orthorhombic CoBiS in Pmn2₁, No. 31 | PET-OMat-S (machine-learned potential) | formation enthalpy: -0.18 eV atom⁻¹
tetragonal SrSnN in P4/nmm, No. 129 | HSE06 | elastic stiffness coefficient c33: 219.4 GPa | elastic stiffness coefficient c44: 42.60 GPa | polycrystalline Poisson's ratio ν (Hill average): 0.255 | polycrystalline P-wave velocity: 4.544 km s⁻¹ | shear sound speed (polycrystalline): 2.605 km s⁻¹ | Debye temperature (elastic): 312.2 K
monoclinic ordered In₀.₂₅Ga₀.₅Al₀.₂₅As in Cm, No. 8, on the lattice of InGa2AlP4 | r2SCAN | lowest Γ-point phonon frequency excluding acoustic modes (imaginary reported as negative): 40.94 cm⁻¹ | average high-frequency dielectric constant: 9.814 | orientationally averaged refractive index in the long-wavelength limit: 3.133
B2 PdCu in Pm-3m, at 16 GPa | r2SCAN | calculated bandgap energy: 0.00 eV; vs measured: PdCu (Pm-3m) at ambient pressure: band gap 0 eV (metallic, no gap)
VCoSi in F-43m | AM05 | directional harmonic mean hole mass ⟨1/mh*⟩⁻¹: 0.676 m₀
cubic Nb₆MoPt in Pm3̄, No. 200 | HSE06 | average volume per atom: 17.3 A^3/atom
ZnSe, +1.5% uniaxial strain along [111] | GLLB-SC | calculated minimum direct energy gap: 2.189 eV; vs measured: unstrained ZnSe (zincblende, F-43m): band gap 2.67 eV
orthorhombic BaPtZn in Cmcm, No. 63 | r2SCAN | density of states within about 0.4 eV of the Fermi energy: 0.436 states/eV per atom
tetragonal CdZn₂SSe₂ in I4̄m2, No. 119, on the lattice of MgZn2SSe2 | mBEEF | calculated minimum direct energy gap: 1.911 eV
tetragonal IrWO₅ in I4mm, No. 107 | PBEsol (remark: without LO-TO splitting) | maximum zone-center phonon frequency (no LO-TO splitting): 988 cm⁻¹
TiAg3 in P63/mmc, +2% biaxial strain in the (0001) plane | PBEsol | magnetic moment per atom: 0.23 μB per atom
monoclinic AgNb₃O₈ in C2/c, No. 15 | r2SCAN | average volume per atom: 12.6 A^3/atom; vs measured: AgNb3O8 (Ibam): volume 11.16 Å³/atom (diffraction)